Simulation summary

rhombohedral Sr2Cd3O5 in R3m, No. 160 by GLLB-SC => band gap calculated with the GLLB-SC functional 2.27 eV
PbCl2-type stannous chloride by GLLB-SC => band gap calculated with the GLLB-SC functional 4.31 eV [experimental value: band gap = 3.9 eV (300 K, diffuse reflectance)]